DFT results

Compound & Symmetry & System & Functional & Remark & Result & measured \\
\hline
(210)-oriented B2 InY surface & - & - & r2SCAN & - & E$_{vac}$ − E$_{F}$ 3.41 eV & - \\
(001)-oriented ThCr2Si2-type Co$_{2}$P$_{2}$Pr surface & - & - & r2SCAN & on (001), nearest to P and Pr & r2SCAN dissociative adsorption energy of CH$_{4}$ (adjacent fragments) 0.32 eV & - \\
Sr2Cu2O5 & Pmmm & - & r2SCAN & - & E$_{form}$ -1.74 eV atom⁻¹ & - \\
CoK$_{3}$O$_{4}$ & #121 & - & r2SCAN+U & - & cell volume per atom 18.0 A^3/atom & - \\
TbIr2Si2 & I4/mmm & - & r2SCAN & - & E$_{form}$ -1.19 eV atom⁻¹ & - \\
1-micron-thick AlGa$_{3}$As$_{2}$P$_{2}$ with 1E15/cm³ doping & - & - & PBEsol & - & formation energy with respect to the binary compounds 17.3 meV atom⁻¹ & - \\
NdSBr & P21/c & (100) surface & the study of adsorption in HSE06+D4 (starting from PBEsol's structures) & - & adsorption energy E$_{ads}$ of CO calculated using HSE06 with the D4 dispersion correction -0.48 eV & - \\
CPV$_{2}$ MAX phase & - & - & r2SCAN+rVV10 & - & ρ 5.49 g/cc; energy relative to competing phases -30 meV atom⁻¹; cohesive energy 6.09 eV atom⁻¹; density of states at the Fermi energy 0.41 per eV per atom & density = 5.38 g/cm³ \\
Ge, doped with 10^20.27 cm⁻³ Ga, grown at 720 °C & - & - & HSE (25% exact exchange in Si, 33% in Ge) defect energies with mass action & - & log₁₀ of the hole density in cm⁻³ 20.27 & - \\
Ga3AlO6 & Pna21 & - & HSE06 & - & theoretical E$_{g}$ (direct) 4.74 eV; theoretical SOC-corrected band gap 4.74 eV & Al0.5Ga1.5O3 (alloy, monoclinic beta, C2/m): band gap = 5.15 eV (film, XPS energy loss onset) \\
cadmium(II) iodate (Cd(IO$_{3}$)$_{2}$) & #15 & - & r2SCAN & - & E$_{form}$ -0.56 eV atom⁻¹ & - \\
GeNb$_{4}$Sn$_{2}$V & #140 & - & r2SCAN & - & magnetic moment per atom 0.00 μB per atom & - \\
GaS$_{2}$Zr & #166 & - & r2SCAN+rVV10 & - & cell volume per atom 20.1 A^3/atom & - \\
Pd$_{8}$Ra$_{3}$ & #12 & - & BEEF-vdW & - & cell volume per atom 25.5 A^3/atom & - \\
cubic CaF$_{6}$Hf & - & - & r2SCAN & - & cell volume per atom 19.2 A^3/atom & - \\
gallium(II) chloride (GaCl$_{2}$) & #52 & - & r2SCAN & - & E$_{form}$ -1.17 eV atom⁻¹ & formation enthalpy = -168.2 kcal/mol for Ga2Cl4 \\
samarium orthoniobate (SmNbO$_{4}$) & #15 & - & r2SCAN & 4f moments left out & magnetic moment per atom 0.00 μB per atom & - \\
NdNiSb$_{2}$ & #129 & - & r2SCAN & - & ρ 7.85 g/cc; energy relative to competing phases 45 meV atom⁻¹; density of states at the Fermi energy 0.59 per eV per atom & - \\
Cl$_{6}$LiLuRb$_{2}$ & #87 & - & r2SCAN+rVV10 & - & theoretical band gap E$_{g}$ 5.87 eV & - \\
BaLu4In5 & P4/mmm & - & PBE & - & E$_{form}$ -0.38 eV atom⁻¹ & - \\
scheelite yttrium orthoniobate & - & - & BEEF-vdW & - & ρ 5.30 g/cc & density = 5.7 g/cm³ (fergusonite, tetragonal, natural mineral) \\
Ta2N & P-31m & (2-1-12) surface & r2SCAN & - & γ$_{surf}$ 3.04 J/m² & - \\
AgTe$_{2}$Y & #62 & - & HSE06 & - & theoretical E$_{g}$ (direct) 1.98 eV & - \\
P$_{2}$TbZr & #166 & - & r2SCAN & 4f moments left out & magnetic moment per atom 0.00 μB per atom & - \\
CaCl2-type platinum(IV) oxide & - & - & r2SCAN & - & shear modulus μ 99 GPa; elastic modulus (E) 261 GPa & - \\
natisite-type GeNa$_{2}$O$_{5}$Ti & - & - & r2SCAN & - & E$_{form}$ -2.44 eV atom⁻¹ & - \\
ATS-structured GeO$_{2}$ at a temperature of 305 K and a pressure of 8 bar & - & single-component CF$_{4}$ & VASP (rev-vdW-DF2) & - & intracrystalline diffusion barrier 2.53 RT & - \\
CuI$_{3}$O$_{2}$Y$_{2}$ & #11 & - & r2SCAN+rVV10 & - & cell volume per atom 24.8 A^3/atom & - \\
C & Fd-3m & - & r2SCAN & - & magnetic moment per atom 0.00 μB per atom & - \\
EuTl2Sb2 & P-3m1 & - & r2SCAN & the magnetic order is undecided & maximum local magnetic moment 6.91 μB; magnetization 0.49 T; magnitude of the spin polarization at the Fermi level 27 %; energy of the lowest non-ferromagnetic order relative to the ferromagnetic state 3 meV per magnetic atom & - \\
GaP, doped with 10^18.5 cm⁻³ Zn, grown at 700 °C with anion share 0.2 and 10^−2 bar of hydrogen, annealed at 500 °C & - & - & VASP (PBEsol with hybrid band edges) & - & log₁₀ of the hole density in cm⁻³ 18.22; acceptor binding energy 0.0451 eV; log10 of the solid solubility limit in atoms/cm³ 18.41; supersaturation (μ − μ$_{sat}$) 0.0199 eV & - \\
(001)-oriented Ir$_{4}$KLiSi$_{4}$ surface & #123 & different surface termination & PBE & - & γ$_{surf}$ 0.52 J/m² & - \\